PBEsol gives a 0.85-µm-thick In2AsP layer doped at 1 × 10¹⁵ cm⁻³ a formation enthalpy from the binaries of 5.9 meV/atom.
VASP (LAK) gives the AlAs/GaAs heterostructure with a cation-first interface and −0.4% strain in GaAs (remark: positive if it keeps its carrier in the second material) a VBO of 0.583 eV and a conduction band edge offset of 0.0444 eV.
r2SCAN predicts that SiSn2Zr5 (space group Cmcm, orthorhombic) has a V/N of 21.6 Å³/atom.
r2SCAN predicts that the (10-10) face of BPt3Tc (space group P3m1, trigonal) has an E_surf of 1.89 J/m^2.
r²SCAN+U, scaled to measurement gives Na2O6Si2Zn (space group Fdd2, orthorhombic) (ion: Mn2+) a r²SCAN+U emission energy E_em of Mn²⁺ of 2.20 eV.
HSE (32% exact exchange) gives Al16Ga32N48 containing carbon as an impurity a ΔE_mix (unstrained binary reference) of 8 meV per cation.
r2SCAN predicts that the (10-12) face of BeF6Mg2 (space group P-31m, trigonal) has an E_surf of 0.16 J/m^2.
HSE (33% exact exchange) defect energies in mass action predicts that GaAs, doped with 10^19.15 cm⁻³ Zn, grown at 850 °C with anion share 0.55 has a log10 of the p-type carrier density in 1/cm³ of 19.15 and a supersaturation (μ − μ_sat) of -0.421 eV.
r2SCAN gives tetragonal cesium perrhenate (space group I4_1/a, tetragonal) a V/N of 21.4 Å³/atom.
r2SCAN gives the (110) surface of LaPd2Tl (space group Fm-3m) an E_surf of 0.69 J/m^2.
r2SCAN gives CaH4Rb2 (space group I4/mmm, tetragonal) a V/N of 21.2 Å³/atom. Measurements on it find a volume of 21.43 Å³/atom (diffraction).
r2SCAN predicts that neodymium oxytelluride (space group I4/mmm, tetragonal) has a bulk elastic modulus of 78 GPa.
HSE06 predicts that Cs3TaSe4 (space group Pnma) has a theoretical min. direct gap of 3.31 eV.
PBE gives L10 PtZn a net magnetic moment μ of 0.00 Bohr magnetons per atom.
r²SCAN+rVV10 gives BrFeI (space group P222_1, orthorhombic) a net magnetic moment μ of 0.00 Bohr magnetons per atom.
r2SCAN gives Tm(SeO3)Cl (space group Pnma) a V/N of 17.8 Å³/atom.
band alignment in G0W0 (on r²SCAN's bands) predicts that the (010) face of germanium monoxide (space group Pca2_1, orthorhombic) has an ionization energy (G0W0) of 6.06 eV and an E_vac − E_CBM (G0W0, most stable face) of 2.76 eV.
VASP (PBEsol) gives GaAs, doped with 10^18.5 cm⁻³ Mg, grown at 875 °C with anion share 0.5 a log10 of the p-type carrier density in 1/cm³ of 18.50, a log10 concentration at the solubility limit (at./cm³) of 19.74 and a supersaturation (μ − μ_sat) of -0.456 eV.
r²SCAN+rVV10 gives Pt4AgGe (space group P-1) an enthalpy of formation of -0.21 eV/atom.
PBEsol predicts that Ni2P2Y (space group P4/nmm, tetragonal) has a net magnetic moment μ of 0.00 Bohr magnetons per atom.
Our DFT code (r²SCAN) predicts that Ge, doped with 10^20.12 cm⁻³ Ga, grown at 800 °C (remark: in holes, at the solubility limit) has a doping limit in cm⁻³ (log10) of 20.88.
r2SCAN predicts that CaLa (space group P4/mmm, tetragonal) (remark: the magnetic order is undecided) has a largest atom-resolved magnetic moment of 0.14 Bohr magnetons, a magnetisation μ_0M of 0.03 T, a magnitude of the spin polarisation P at the Fermi energy of 3 % and an energy of the lowest non-ferromagnetic order relative to the ferromagnetic state of 1 meV per magnetic atom.
r2SCAN gives Pt8Ti (space group I4/mmm, tetragonal) an enthalpy of formation of -0.49 eV/atom.
the study of adsorption in HSE06+D4 (starting from r²SCAN+rVV10's structures) predicts that the (001) face of Br5InSeTi (space group P2/m, monoclinic) has a ΔE_ads of H (HSE06-D4) of -0.07 eV.
r²SCAN+rVV10 gives AuCuI2 (space group Cmme, orthorhombic) a V/N of 29.0 Å³/atom.
r2SCAN gives Er3Pt4 (space group R-3) a density ρ of 15.41 g cm⁻³, a formation energy ΔE_cp relative to the most competing phases of -10 meV/atom and a N(E_F) of 0.33 per eV per atom.
r2SCAN predicts that Cu4LuMg (space group F-43m, cubic) has a theoretical energy gap of 0.00 eV.
r²SCAN+rVV10 gives GaRuY2 (space group P4/mmm, tetragonal) an enthalpy of formation of -0.53 eV/atom.
r²SCAN+rVV10 gives CsS3 (space group P-1, triclinic) a density ρ of 3.15 g cm⁻³, a formation energy ΔE_cp relative to the most competing phases of -6 meV/atom and a cohesive energy per atom of 3.19 eV/atom. When it is measured, the density is 3.076 g/cm³ (triclinic).
r2SCAN gives CDyPRu2 (space group Cmcm, orthorhombic) (remark: 4f moments left out) a net magnetic moment μ of 0.00 Bohr magnetons per atom.
r2SCAN gives BiCd2InO6 (space group R3, rhombohedral) a net magnetic moment μ of 0.00 Bohr magnetons per atom.
PBE predicts that the (331) face of InPd2Y (space group Fm-3m, cubic) has an E_surf of 1.12 J/m^2.